Calculated properties

formula, symmetry, case, method, remark, result, observed
cubic SiSb, Fm-3m, -, WC, -, DOS near E_F (about ±0.2 eV) 0.426 states/eV per atom; Fermi velocity averaged over the Fermi surface 14.25 10⁵ m/s, -
monoclinic NbWS4, Cm, ε_biax = +2.4% in the (100) plane, GFN1-xTB (tight binding), -, DOS near E_F (about ±0.2 eV) 0.816 states/eV per atom; strain energy 11.00 meV atom⁻¹; direction-averaged in-plane stress σ_ip (positive for tension) 4.002 GPa, -
tetragonal ScAg2, I4/mmm, uniaxial strain ε = +1% along [110], DFT-PBE, -, DOS near E_F (about ±0.2 eV) 0.430 states/eV per atom; strain energy 0.952 meV atom⁻¹; uniaxial tensile stress (negative in compression) 1.457 GPa, -
orthorhombic Cu2Ag3Sn, Amm2, under an applied pressure of 1.5 GPa, DFT-PBEsol, -, DOS near E_F (about ±0.2 eV) 0.277 states/eV per atom, -
hexagonal AlMoGeN, P-6m2, under an applied pressure of 1.5 GPa, LAK, -, DOS near E_F (about ±0.2 eV) 0.450 states/eV per atom, -
monoclinic Hf2VPtSi4, Pm, "ε = +2% along [100], all other strain components zero", DFT-PBEsol, -, DOS near E_F (about ±0.2 eV) 0.482 states/eV per atom, -
Co2HfPt2, I4/mmm, -, DFT-PBE, -, DOS near E_F (about ±0.2 eV) 0.843 states/eV per atom; DOS spin polarization near E_F -49.41 %; largest local magnetic moment (spin contribution) 1.725 μB, -
rhombohedral Ni4GeSi3, R3, uniaxial strain ε = +2.4% along [1-100], WC, -, DOS near E_F (about ±0.2 eV) 0.338 states/eV per atom, -
HfMo2Cr, P2/m, -, DFT (r2SCAN), -, DOS near E_F (about ±0.2 eV) 0.824 states/eV per atom; Fermi velocity averaged over the Fermi surface 4.537 10⁵ m/s, -
Ti, Im-3m, -, vdW-DF-cx, -, DOS near E_F (about ±0.2 eV) 2.204 states/eV per atom; Fermi velocity averaged over the Fermi surface 3.096 10⁵ m/s, -
orthorhombic Ru2NiAl3, Cmmm, ε_biax = -1.5% in the (001) plane, DFT-PBEsol, "doubtful: the average over energy may be far from the value at the Fermi level itself, and can even change the other way", DOS near E_F (about ±0.2 eV) 0.242 states/eV per atom, -
tetragonal TiTaW2Mo4, P4/mmm, ε_biax = +1.5% in the (001) plane, vdW-DF2, -, DOS near E_F (about ±0.2 eV) 0.654 states/eV per atom; strain energy 9.554 meV atom⁻¹; direction-averaged in-plane stress σ_ip (positive for tension) 5.840 GPa, -
rock-salt ZrC, Fm-3m, -, SCAN, -, DOS near E_F (about ±0.2 eV) 0.134 states/eV per atom; G_Hill 171.7 GPa; Young's modulus (Voigt–Reuss–Hill average) 413.0 GPa; C11 479.2 GPa; C12 107.8 GPa; C44 162.9 GPa, "shear modulus = 172 GPa (single crystal, 298 K, carbon-deficient, C/Zr 0.89-0.94), Young's modulus = 402 GPa (before irradiation), C11 = 472 GPa (single crystal, 298 K, carbon-deficient, ZrC0.89 to ZrC0.94), C12 = 98.7 GPa (cubic, single crystal, 298 K), C44 = 159 GPa (rock salt, single crystal)"
PtCuAl5, Cm, on the lattice of NiCuAl5, LAK, -, DOS near E_F (about ±0.2 eV) 0.287 states/eV per atom, -
RuNi2Al6, P-3m1, -, DFT-PBE, -, DOS near E_F (about ±0.2 eV) 0.507 states/eV per atom, -
tetragonal CuS, P4_2/mmc, uniaxial strain ε = +1.5% along [110], DFT-PBEsol, -, DOS near E_F (about ±0.2 eV) 0.376 states/eV per atom; Fermi velocity averaged over the Fermi surface 6.490 10⁵ m/s; strain energy 0.025 meV atom⁻¹; uniaxial tensile stress (negative in compression) 0.045 GPa, -
Ca7La, P-6m2, -2% biaxial strain in the (0001) plane, DFT-PBEsol, -, DOS near E_F (about ±0.2 eV) 1.464 states/eV per atom; strain energy 5.886 meV atom⁻¹; direction-averaged in-plane stress σ_ip (positive for tension) -1.071 GPa, -
AlB2-type TaB2, P6/mmm, -, DFT-PBE, -, DOS near E_F (about ±0.2 eV) 0.339 states/eV per atom; Fermi velocity averaged over the Fermi surface 8.577 10⁵ m/s; Drude plasma energy ħω_p averaged over directions 9.009 eV; in-plane Drude plasma frequency 8.871 eV; Drude plasma frequency for light polarized along c 9.279 eV; direction-averaged ρλ 5.822 10⁻¹⁶ Ω m², -
orthorhombic La3Sc, Imm2, uniaxial strain ε = +1.2% along [010], DFT (r2SCAN), "doubtful: the average over energy may be far from the value at the Fermi level itself, and can even change the other way", DOS near E_F (about ±0.2 eV) 1.627 states/eV per atom, -
orthorhombic ZrCrNbN3, Imm2, -, DFT-PBEsol, -, DOS near E_F (about ±0.2 eV) 0.455 states/eV per atom; DOS spin polarization near E_F 6.46 %; largest local magnetic moment (spin contribution) 2.283 μB, -
tetragonal SrCaTa2O6, P4/mmm, -, DFT-PBE, -, DOS near E_F (about ±0.2 eV) 0.246 states/eV per atom; G_Hill 67.70 GPa; Young's modulus (Voigt–Reuss–Hill average) 181.0 GPa; C11 385.1 GPa; C12 83.52 GPa; C13 87.22 GPa, -
orthorhombic HfTiSi4, Amm2, -, DFT (r2SCAN), -, DOS near E_F (about ±0.2 eV) 0.211 states/eV per atom, -
Al, Fm-3m, -, DFT-PBEsol, -, DOS near E_F (about ±0.2 eV) 0.410 states/eV per atom; Fermi velocity averaged over the Fermi surface 14.39 10⁵ m/s; G_Hill 28.73 GPa; Young's modulus (Voigt–Reuss–Hill average) 77.03 GPa; C11 111.3 GPa; C12 65.06 GPa, "shear modulus = 27 GPa (fcc), Young's modulus = 69 GPa (293 K), C11 = 106.43 GPa (single crystal, 300 K), C12 = 60.41 GPa (single crystal, 300 K)"
trigonal SnSeTe, P-3m1, keeping the WSeTe lattice, DFT (LDA), -, DOS near E_F (about ±0.2 eV) 0.579 states/eV per atom, -
hexagonal WReTe4, P-6m2, -, DFT-PBE, -, DOS near E_F (about ±0.2 eV) 0.455 states/eV per atom; DOS spin polarization near E_F 45.56 %; largest local magnetic moment (spin contribution) 0.737 μB, -
hexagonal WPb2, P6_222, -, DFT-PBEsol, -, DOS near E_F (about ±0.2 eV) 0.696 states/eV per atom, -
trigonal HfZrN2, P-3m1, keeping the HfMoN2 lattice, AM05, -, DOS near E_F (about ±0.2 eV) 0.437 states/eV per atom; Fermi velocity averaged over the Fermi surface 4.634 10⁵ m/s, -
tetragonal RuMoSi4, P4/mmm, -, DFT (r2SCAN), -, DOS near E_F (about ±0.2 eV) 0.296 states/eV per atom, -
rhombohedral NiFe, R-3m, -, DFT-PBEsol, -, DOS near E_F (about ±0.2 eV) 0.915 states/eV per atom; Fermi velocity averaged over the Fermi surface 3.450 10⁵ m/s; DOS spin polarization near E_F -43.60 %; largest local magnetic moment (spin contribution) 2.382 μB, "Fe0.5Ni0.5 (alloy, Fm-3m): ordered moment = 2.54 μB (single crystal, for Fe, 300 K, disordered, neutron scattering)"
rhombohedral In3Ga2Sb4As, R3m, -, DFT-PBE, -, DOS near E_F (about ±0.2 eV) 0.075 states/eV per atom, -
tetragonal KBaInP2, P-4m2, -, DFT (LDA), doubtful, DOS near E_F (about ±0.2 eV) 0.168 states/eV per atom, -
tetragonal TiFePt3Ni3, P-4m2, keeping the CoFePt3Ni3 lattice, DFT-PBEsol, -, DOS near E_F (about ±0.2 eV) 0.556 states/eV per atom; DOS spin polarization near E_F -58.60 %; largest local magnetic moment (spin contribution) 3.142 μB, -